Crystal	Symmetry	Case	lab value	Theory	Atomic volume [Å³/atom]
cubic rubidium sulfide	-	+1.5% uniaxial strain parallel to [001]	unstrained Rb2S (Fm-3m): volume = 37.31 Å³/atom (diffraction)	DFT (r2SCAN)	39
cubic KAg3Br4	#221	-	-	DFT-PBE	27
L11 PtCu	-	under an applied pressure of 6 GPa	-	DFT (r2SCAN)	13
CaMg2Sb2	P-3m1	-0.5% biaxial strain in the (0001) plane	unstrained CaMg2Sb2 (P-3m1): volume = 28.51 Å³/atom (diffraction)	PET-OMAD-S+D3(BJ) (machine-learned potential)	26
cubic Ba4S3O	#221	-	-	DFT-PBEsol	30
half-Heusler LiInSn	-	-	volume = 24.80 Å³/atom (diffraction)	DFT (r2SCAN)	25
zinc-blende ZnO	-	biaxially strained by +2% in the (001) plane	unstrained ZnO (P63mc): volume = 11.90 Å³/atom (298 K, diffraction)	DFT (r2SCAN)	12
KMgH3	Pm-3m	-	volume = 13.04 Å³/atom (diffraction)	PET-OMAD-S (machine-learned potential)	13
L10 PtZn	-	under an applied pressure of 7.5 GPa	PtZn (P4/mmm) at ambient pressure: volume = 14.40 Å³/atom (diffraction)	optB88-vdW	14
trigonal BePbSnSe3	#156	-	-	DFT-PBEsol	25
rock-salt NbC	Fm-3m	-	volume = 11.16 Å³/atom (diffraction)	DFT-PBE	11
rock-salt ScN	Fm-3m	+2.25% biaxial strain in the (001) plane	unstrained ScN (Fm-3m): volume = 11.46 Å³/atom (diffraction)	DFT (r2SCAN)	12
cubic MgLi2In	#225	-	-	PET-OMAD-S (machine-learned potential)	18
orthorhombic CdTe (cadmium telluride)	#36	-	CdTe (F-43m): volume = 34.01 Å³/atom (diffraction)	PET-OMAD-S (machine-learned potential)	34
AlB2-type zirconium diboride	-	-	volume = 10.18 Å³/atom (diffraction)	PET-MAD-S 1.6 (machine-learned potential)	10
wurtzite boron nitride	-	-	BN (F-43m): volume = 5.91 Å³/atom (diffraction)	DFT (LDA)	6
rhombohedral Bi	R-3m	at 2 GPa	Bi (R-3m) at ambient pressure: volume = 34.99 Å³/atom (4 K, diffraction)	DFT-PBEsol	33
trigonal PbGaGeH	#156	-	-	DFT (LDA)	18
tetragonal ordered Ge0.125Si0.875	#121	-	-	SevenNet-0 (machine-learned potential)	21
ZrTa3C4	Pm-3m	-	-	PET-OMAD-S (machine-learned potential)	11
Hf3Ge	Pm-3n	-	-	DFT-PBEsol	19
Al3P2Sb	I-4m2	+1.6% biaxial strain in the (001) plane	-	PBE+D3	24
AlB2-type NbB2	P6/mmm	at 2 GPa	-	DFT-PBE	9
tetragonal Na2ClF	#123	-	-	DFT-PBEsol	18